Simulation summary

When ScGe2SbTe5 [P3m1] is calculated with rev-vdW-DF2, the a-axis length is 4.215 angstrom, the c-axis lattice parameter is 17.05 angstrom, the density is 6.013 g/cm3, the average nearest-neighbor distance is 2.930 angstrom, the minimum first-shell coordination distance d_min of Ge is 2.904 angstrom and the longest Ge bond length in the first coordination shell is 3.101 angstrom.
When Ge2SbGaTe5 [P3m1] (+0.5% biaxial strain in the (0001) plane) is calculated with rev-vdW-DF2, the a-axis length is 4.221 angstrom, the c-axis lattice parameter is 16.63 angstrom, the density is 6.309 g/cm3, the average nearest-neighbor distance is 2.935 angstrom, the minimum first-shell coordination distance d_min of Ge is 2.942 angstrom and the longest Ge bond length in the first coordination shell is 3.004 angstrom.
When In3Ga2BN6 [P3m1] (at 2.5 GPa) is calculated with PBE, the a-axis length is 3.298 angstrom, the c-axis lattice parameter is 16.24 angstrom, the density is 6.280 g/cm3, the average nearest-neighbor distance is 1.920 angstrom, the minimum first-shell coordination distance d_min of B is 1.480 angstrom and the longest B bond length in the first coordination shell is 1.480 angstrom.
When delafossite ScCuO2 [R-3m] (at 4.5 GPa) is calculated with PBEsol, the a-axis length is 3.164 angstrom, the c-axis lattice parameter is 16.93 angstrom, the density is 4.768 g/cm3, the average nearest-neighbor distance is 1.876 angstrom, the minimum first-shell coordination distance d_min of Cu is 1.805 angstrom and the longest Cu bond length in the first coordination shell is 1.805 angstrom. In experiments on ScCuO2 (3-layer polytype, R-3m) at ambient pressure, a = 3.216, c = 17.089 Å (diffraction).
We ran PBEsol on GeBiSbS4 [I-4m2] (at 8 GPa) and found that its a-axis length is 5.318 angstrom, its c-axis lattice parameter is 10.33 angstrom, its density is 6.041 g/cm3, its average nearest-neighbor distance is 2.602 angstrom, its minimum first-shell coordination distance d_min of Bi is 2.659 angstrom and its longest Bi bond length in the first coordination shell is 2.756 angstrom.
When CoAl4 [I4/m] (+1.6% uniaxial strain along [001]) is calculated with PBEsol, the a-axis length is 6.041 angstrom, the c-axis lattice parameter is 3.831 angstrom, the density is 3.963 g/cm3, the average nearest-neighbor distance is 2.644 angstrom, the minimum first-shell coordination distance d_min of Al is 2.637 angstrom and the longest Al bond length in the first coordination shell is 2.785 angstrom.
When Sr2SnS4 [Ama2] (+1.2% biaxial strain in the (010) plane) is calculated with PBEsol, the a-axis length is 10.07 angstrom, the b-axis lattice constant is 10.15 angstrom, the c-axis lattice parameter is 7.295 angstrom, the density is 3.763 g/cm3, the average nearest-neighbor distance is 2.551 angstrom and the minimum first-shell coordination distance d_min of S is 2.401 angstrom. When Sr2SnS4 (Ama2) is measured, a = 9.977, b = 10.311, c = 7.243 Å (powder X-ray diffraction, on the paper's own axes). When unstrained Sr2SnS4 (orthorhombic) is measured, the density is 3.66 g/cm³ (calculated from larger X-ray cell).
When a two-dimensional structure of NiSBr (+6% uniaxial strain along a shortest lattice vector) is calculated with LDA, the a-axis length is 3.506 angstrom, the b-axis lattice constant is 4.455 angstrom, the average nearest-neighbor distance is 2.301 angstrom, the vertical distance between the top and bottom atoms is 5.160 angstrom, the minimum first-shell coordination distance d_min of S is 2.256 angstrom and the longest S bond length in the first coordination shell is 2.280 angstrom.
We ran PBE on Mg2ZnO3 [C2/m] and found that its a-axis length is 5.245 angstrom, its b-axis lattice constant is 9.078 angstrom, its c-axis lattice parameter is 5.235 angstrom, its density is 4.581 g/cm3, its average nearest-neighbor distance is 2.123 angstrom and its cell angle beta (conventional cell) is 109.6 deg.
We ran PBEsol on CuPt-ordered InGaAs2 [R3m] (+1% uniaxial strain along [0001]) and found that its a-axis length is 4.151 angstrom, its c-axis lattice parameter is 20.65 angstrom, its density is 5.405 g/cm3, its average nearest-neighbor distance is 2.514 angstrom, its minimum first-shell coordination distance d_min of In is 2.591 angstrom and its longest In bond length in the first coordination shell is 2.645 angstrom.
We ran PBEsol on magnesium oxide [R-3m] and found that its a-axis length is 2.965 angstrom, its c-axis lattice parameter is 59.31 angstrom, its density is 3.558 g/cm3, its average nearest-neighbor distance is 2.105 angstrom and its shortest Mg nearest-neighbor distance is 2.098 angstrom. In the lab, MgO (periclase, Fm-3m) shows a density of 3581 kg/m³, or 3.581 g/cm³ (X-ray density).
We ran PBE on Co8Pt4Ge5 [I4/m] and found that its a-axis length is 9.084 angstrom and its c-axis lattice parameter is 5.499 angstrom.
We ran PBEsol on RuNi2Cd [Fm-3m] and found that its a-axis length is 5.967 angstrom, its density is 10.34 g/cm3 and its average nearest-neighbor distance is 2.584 angstrom.
We ran PBE+D3(BJ) on W2Mo2S3Se5 [P3m1] (-1.6% biaxial strain in the (0001) plane) and found that its a-axis length is 3.179 angstrom, its c-axis lattice parameter is 25.14 angstrom, its density is 7.929 g/cm3, its average nearest-neighbor distance is 2.460 angstrom, its minimum first-shell coordination distance d_min of W is 2.405 angstrom and its longest W bond length in the first coordination shell is 2.527 angstrom.
We ran PBE+U on Cu3Fe3MoO8 [R-3m] and found that its a-axis length is 6.643 angstrom and its c-axis lattice parameter is 16.18 angstrom.
When Sn2GeSiO8 [C2] (-3% uniaxial strain along [100]) is calculated with PBEsol, the a-axis length is 6.804 angstrom, the b-axis lattice constant is 7.028 angstrom, the c-axis lattice parameter is 7.710 angstrom, the density is 4.199 g/cm3, the average nearest-neighbor distance is 1.743 angstrom and the minimum first-shell coordination distance d_min of O is 1.639 angstrom.
When HfW2Mo3N6 [P-3m1] (+0.75% biaxial strain in the (11-20) plane) is calculated with PBEsol, the a-axis length is 2.872 angstrom, the c-axis lattice parameter is 17.28 angstrom, the density is 12.43 g/cm3, the average nearest-neighbor distance is 2.176 angstrom, the minimum first-shell coordination distance d_min of N is 2.162 angstrom and the longest N bond length in the first coordination shell is 2.256 angstrom.
We ran PBE on FePtGe2 [P21] (-2.4% biaxial strain in the (001) plane) and found that its a-axis length is 4.675 angstrom, its b-axis lattice constant is 4.597 angstrom, its c-axis lattice parameter is 5.530 angstrom, its density is 11.07 g/cm3, its average nearest-neighbor distance is 2.444 angstrom and its minimum first-shell coordination distance d_min of Fe is 2.428 angstrom.
When InVSe4 [Pmn21] (-1.6% biaxial strain in the (001) plane) is calculated with PBE+D3(BJ), the a-axis length is 3.409 angstrom, the b-axis lattice constant is 6.630 angstrom, the c-axis lattice parameter is 11.47 angstrom, the density is 6.170 g/cm3, the average nearest-neighbor distance is 2.506 angstrom and the minimum first-shell coordination distance d_min of V is 2.388 angstrom.
When Mo2CrB2 [P4/mbm] is calculated with PBE, the a-axis length is 5.823 angstrom and the c-axis lattice parameter is 3.124 angstrom.
When Mg3Al2N4 [C2/c] (-1.5% uniaxial strain along [001]) is calculated with PBE, the a-axis length is 10.02 angstrom, the b-axis lattice constant is 7.319 angstrom, the c-axis lattice parameter is 5.409 angstrom, the density is 3.062 g/cm3, the average nearest-neighbor distance is 1.984 angstrom and the minimum first-shell coordination distance d_min of Al is 1.869 angstrom. Measurements on unstrained Mg3Al2N4 (hexagonal) find a density of 3.05 g/cm³.
We ran PBEsol on MoWN2 [P4/mmm] (at 2.5 GPa) and found that its a-axis length is 3.035 angstrom, its c-axis lattice parameter is 4.296 angstrom, its density is 12.91 g/cm3, its average nearest-neighbor distance is 2.146 angstrom and its average of the 6 shortest interatomic distances from the W site is 2.147 angstrom.
When SnGeSSe [Pm] is calculated with rev-vdW-DF2, the a-axis length is 4.424 angstrom, the b-axis lattice constant is 3.935 angstrom, the c-axis lattice parameter is 11.07 angstrom, the density is 5.208 g/cm3, the average nearest-neighbor distance is 2.593 angstrom and the cell angle beta (conventional cell) is 90.09 deg.
When BaSrZn2O2S2 [Amm2] is calculated with PBEsol, the a-axis length is 5.952 angstrom, the b-axis lattice constant is 3.852 angstrom, the c-axis lattice parameter is 12.56 angstrom, the density is 5.211 g/cm3, the average nearest-neighbor distance is 2.246 angstrom and the minimum first-shell coordination distance d_min of O is 1.967 angstrom.